DFT results

We ran LAK on O4 Si1 Sn1 (P-6m2, no. 187) and found that its calculated lowest direct band-gap energy E_dir is 3.638 eV.

When As2 Ga7 P4 Sb1 (Cm, no. 8) is calculated with PBE0, the calculated lowest direct band-gap energy E_dir is 2.246 eV.

When a two-dimensional crystal of Bi1 Cl4 Li1 is calculated with PBEsol, the calculated lowest direct band-gap energy E_dir is 3.117 eV.

We ran HSE06@PBE on As1 Ga1 In1 P1 (Cm, no. 8) (-2.25% biaxial strain parallel to (001), zero out-of-plane strain) and found that its calculated lowest direct band-gap energy E_dir is 1.031 eV.

When Ge1 O4 Zn3 (R3m, no. 160) is calculated with rev-vdW-DF2, the calculated lowest direct band-gap energy E_dir is 0.811 eV.

We ran HSE06@PBE on Bi2 Sb2 Sn1 Te7 (P-3m1, no. 164) (pressurized to 0.5 GPa) (remark: doubtful: the step to a band edge, which was taken from another method's bands, may not hold here) and found that its calculated lowest direct band-gap energy E_dir is 0.263 eV.

When N8 Si3 Zr3 (Pm, no. 6) is calculated with HSEsol, the calculated lowest direct band-gap energy E_dir is 3.035 eV.

We ran HSE06@PBE on h-BN (+2% [11-20] uniaxial strain, lateral dimensions fixed) and found that its calculated lowest direct band-gap energy E_dir is 4.763 eV. In the lab, BN (hexagonal (layered), P63/mmc) shows a smallest direct gap of 6.42 eV (film, 300 K, photocurrent excitation spectroscopy).

When Ga8 Se7 Te1 (P3m1, no. 156) is calculated with PBEsol+D3, the calculated lowest direct band-gap energy E_dir is 0.536 eV.

We ran PBEsol0 on C1 Li1 (Immm, no. 71) and found that its calculated lowest direct band-gap energy E_dir is 5.362 eV.

We ran HSE06 on Mo3 O12 W1 (Pm, no. 6) (+1% strain applied along the [100] axis) and found that its calculated lowest direct band-gap energy E_dir is 3.787 eV.

When ScGe2SbTe5 (P3m1) is calculated with HSEsol, the calculated lowest direct band-gap energy E_dir is 0.664 eV.